Computed values

NbTlOBr4 (C2, #5) | r²SCAN+rVV10 | electron mass within layers: 0.70 m_e | electron density of states mass: 2.9 m_e | effective density of conduction states at 300 K: 1.3e+20 per cm³ | distance to the next conduction band: 2.04 eV | hole mass: 0.69 m_e | hole mass within layers: 0.55 m_e
InNaGeS3 (P2_1/m, #11) | r²SCAN+rVV10 | electron mass within layers: 0.36 m_e | electron density of states mass: 0.98 m_e | effective density of conduction states at 300 K: 2.5e+19 per cm³ | distance to the next conduction band: 0.76 eV | hole mass: 0.92 m_e | hole mass within layers: 0.63 m_e
MnMgSb2S4Br2 (C2/m, #12) | r²SCAN+rVV10 | electron mass within layers: 0.38 m_e | electron density of states mass: 1.6 m_e | effective density of conduction states at 300 K: 5.3e+19 per cm³ | distance to the next conduction band of its spin: 0.03 eV | hole mass: 3.3 m_e | hole mass within layers: 3.6 m_e
InAlS3 (P21/m) | r²SCAN+rVV10 | electron mass within layers: 0.59 m_e | electron density of states mass: 1.1 m_e | effective density of conduction states at 300 K: 2.9e+19 per cm³ | distance to the next conduction band: 0.23 eV | hole mass: 1.9 m_e | hole mass within layers: 3.8 m_e
VSrI4 (C2/m, #12) | r²SCAN+U+rVV10 | electron mass within layers: 1.8 m_e | electron density of states mass: 6.2 m_e | effective density of conduction states at 300 K: 3.9e+20 per cm³ | distance to the next conduction band of its spin: 0.03 eV | distance to the conduction bottom of the other spin: 0.36 eV | hole mass: 4.4 m_e
CuTe2I (P2_1/c, #14) | r²SCAN+rVV10 | electron mass within layers: 1.2 m_e | electron density of states mass: 1.5 m_e | effective density of conduction states at 300 K: 4.5e+19 per cm³ | distance to the next conduction band: 0.00 eV | hole mass: 1.5 m_e | hole mass within layers: 1.4 m_e
C8H7BF3K (Pca2_1, #29) | r²SCAN+rVV10 | electron mass within layers: 2.5 m_e | electron density of states mass: 3.0 m_e | effective density of conduction states at 300 K: 1.3e+20 per cm³ | distance to the next conduction band: 0.07 eV | hole mass: 30 m_e | hole mass within layers: 20 m_e
RhBrCl2 (C2/m, #12) | r²SCAN+rVV10 | electron mass within layers: 2.6 m_e | electron density of states mass: 3.2 m_e | effective density of conduction states at 300 K: 1.5e+20 per cm³ | distance to the next conduction band: 0.00 eV | hole mass: 1.7 m_e | hole mass within layers: 1.5 m_e
C12H10Cl2Cu2N2 (P2_1/c, #14) | r²SCAN+rVV10 | electron mass within layers: 7.8 m_e | electron density of states mass: 11 m_e | effective density of conduction states at 300 K: 9.5e+20 per cm³ | distance to the next conduction band: 0.00 eV | hole mass: 8.7 m_e | hole mass within layers: 5.9 m_e
LiHF (Fmmm, #69) | r²SCAN+rVV10 | electron mass within layers: 0.61 m_e | electron density of states mass: 4.2 m_e | effective density of conduction states at 300 K: 2.2e+20 per cm³ | distance to the next conduction band: 3.55 eV | hole mass: 2.4 m_e | hole mass within layers: 1.6 m_e
VFeSe2 (P2_1/c, #14) | r²SCAN+rVV10 | electron mass within layers: 0.92 m_e | electron density of states mass: 2.1 m_e | effective density of conduction states at 300 K: 7.7e+19 per cm³ | distance to the next conduction band of its spin: 0.15 eV | hole mass: 1.6 m_e | hole mass within layers: 1.1 m_e
LaGaI4 (C2/m) | r²SCAN+rVV10 | electron mass within layers: 1.4 m_e | electron density of states mass: 4.1 m_e | effective density of conduction states at 300 K: 2e+20 per cm³ | distance to the next conduction band: 0.35 eV | hole mass: 0.72 m_e | hole mass within layers: 0.61 m_e
HfSeS (P2_1/m, #11) | r²SCAN+rVV10 | electron mass within layers: 0.53 m_e | electron density of states mass: 1.6 m_e | effective density of conduction states at 300 K: 5e+19 per cm³ | distance to the next conduction band: 0.00 eV | hole mass: 0.61 m_e | hole mass within layers: 0.84 m_e
C12H10Br2FeN2O6 (P2_1/c, #14) | r²SCAN+rVV10 | electron mass within layers: 6.1 m_e | electron density of states mass: 4.7 m_e | effective density of conduction states at 300 K: 2.5e+20 per cm³ | distance to the next conduction band of its spin: 0.00 eV | distance to the conduction bottom of the other spin: 0.08 eV | hole mass within layers: 40 m_e
P (P2/m, #10) | r²SCAN+rVV10 | electron mass within layers: 0.14 m_e | electron density of states mass: 0.21 m_e | effective density of conduction states at 300 K: 2.5e+18 per cm³ | distance to the next conduction band: 1.66 eV | hole mass: 0.42 m_e | hole mass within layers: 0.34 m_e; vs lab value: P (black phosphorus, Cmce): hole mass 0.166 m_e (single crystal, cyclotron mass, field perpendicular to bc plane, 10.4 meV, cyclotron resonance)
Ba(PF6)2 (P1) | r²SCAN+rVV10 | electron mass within layers: 0.66 m_e | electron density of states mass: 0.73 m_e | effective density of conduction states at 300 K: 1.6e+19 per cm³ | distance to the next conduction band: 1.18 eV | hole mass: 49 m_e | hole density of states mass: 31 m_e
BaAg2OsBr8 (P-1) | r²SCAN+rVV10 | electron mass within layers: 12 m_e | electron density of states mass: 6.6 m_e | effective density of conduction states at 300 K: 4.2e+20 per cm³ | distance to the next conduction band of its spin: 0.00 eV | hole mass: 3.9 m_e | hole mass within layers: 3.4 m_e
AgTaO7Se2 (Cmcm, #63) | r²SCAN+rVV10 | electron mass within layers: 1.1 m_e | electron density of states mass: 3.3 m_e | effective density of conduction states at 300 K: 1.5e+20 per cm³ | distance to the next conduction band: 0.00 eV | hole mass: 7.1 m_e | hole mass within layers: 4.9 m_e
SrSe2F10 (C2/c) | r²SCAN+rVV10 | electron mass within layers: 3.4 m_e | electron density of states mass: 3.9 m_e | effective density of conduction states at 300 K: 1.9e+20 per cm³ | distance to the next conduction band: 0.08 eV | hole mass: 3.1 m_e | hole mass within layers: 3.9 m_e
TbPSe4 (P-1) | r²SCAN+rVV10 | electron mass within layers: 0.60 m_e | electron density of states mass: 1.3 m_e | effective density of conduction states at 300 K: 3.7e+19 per cm³ | distance to the next conduction band: 0.54 eV | hole mass: 1.6 m_e | hole mass within layers: 1.5 m_e
C6H6CaCl2N2O (Pc, #7) | r²SCAN+rVV10 | electron mass within layers: 2.2 m_e | electron density of states mass: 3.1 m_e | effective density of conduction states at 300 K: 1.3e+20 per cm³ | distance to the next conduction band: 0.03 eV | hole mass: 11 m_e | hole mass within layers: 7.8 m_e
SnNaBr3 (Cmc2_1, #36) | r²SCAN+rVV10 | electron mass within layers: 0.48 m_e | electron density of states mass: 1.6 m_e | effective density of conduction states at 300 K: 5e+19 per cm³ | distance to the next conduction band: 0.00 eV | hole mass: 1.7 m_e | hole mass within layers: 1.2 m_e
C24H16Cu2FeI4N8 (P-1) | r²SCAN+rVV10 | electron mass within layers: 3.0 m_e | electron density of states mass: 4.4 m_e | effective density of conduction states at 300 K: 2.3e+20 per cm³ | distance to the next conduction band: 0.11 eV | hole density of states mass: 16 m_e | effective density of valence states at 300 K: 1.7e+21 per cm³
ScTaS4 (C2/m) | r²SCAN+rVV10 | electron mass within layers: 0.28 m_e | electron density of states mass: 0.64 m_e | effective density of conduction states at 300 K: 1.3e+19 per cm³ | distance to the next conduction band: 1.17 eV | hole mass: 0.65 m_e | hole mass within layers: 1.3 m_e
AcI2Cl (Cmcm, #63) | r²SCAN+rVV10 | electron mass within layers: 1.1 m_e | electron density of states mass: 1.1 m_e | effective density of conduction states at 300 K: 2.9e+19 per cm³ | distance to the next conduction band: 0.16 eV | hole mass: 2.1 m_e | hole mass within layers: 2.1 m_e
alpha-GeS | r²SCAN+rVV10 | electron mass within layers: 0.85 m_e | electron density of states mass: 0.77 m_e | effective density of conduction states at 300 K: 1.7e+19 per cm³ | distance to the next conduction band: 0.00 eV | hole mass: 1.0 m_e | hole mass within layers: 1.6 m_e; vs lab value: hole mass 1.59 m_e (orthorhombic layered, along b, 77 K, ARPES)
C16H14K2N6O5 (C2, #5) | r²SCAN+rVV10 | electron mass within layers: 3.4 m_e | electron density of states mass: 3.6 m_e | effective density of conduction states at 300 K: 1.7e+20 per cm³ | distance to the next conduction band: 0.20 eV | hole mass: 13 m_e | hole mass within layers: 8.7 m_e
InTe (C2/m, #12) | r²SCAN+rVV10 | electron mass within layers: 0.17 m_e | electron density of states mass: 0.17 m_e | effective density of conduction states at 300 K: 1.8e+18 per cm³ | distance to the next conduction band: 0.17 eV | hole mass: 0.51 m_e | hole mass within layers: 0.77 m_e; vs lab value: InTe (tetragonal, I4/mcm): hole mass 0.26 m_e
Ba2(C2O4)2·7H2O (C2/c) | r²SCAN+rVV10 | electron mass within layers: 20 m_e | electron density of states mass: 19 m_e | effective density of conduction states at 300 K: 2.1e+21 per cm³ | distance to the next conduction band: 0.00 eV | hole mass: 16 m_e | hole mass within layers: 22 m_e
Cu3Se2O6Cl2 (C2/m, #12) | r²SCAN+rVV10 | electron mass within layers: 1.2 m_e | electron density of states mass: 2.7 m_e | effective density of conduction states at 300 K: 1.1e+20 per cm³ | distance to the next conduction band of its spin: 0.02 eV | hole mass: 4.2 m_e | hole mass within layers: 5.1 m_e
α-MoCl3 (C2/m) | r²SCAN+U+rVV10 | electron mass within layers: 7.7 m_e | electron density of states mass: 14 m_e | effective density of conduction states at 300 K: 1.3e+21 per cm³ | distance to the next conduction band of its spin: 0.01 eV | hole mass: 3.1 m_e | hole mass within layers: 3.7 m_e
(NH4)3Zr2(SO4)F9·2H2O (C2/m, #12) | r²SCAN+rVV10 | electron mass within layers: 36 m_e | electron density of states mass: 17 m_e | effective density of conduction states at 300 K: 1.8e+21 per cm³ | distance to the next conduction band: 0.00 eV | hole mass: 25 m_e | hole mass within layers: 16 m_e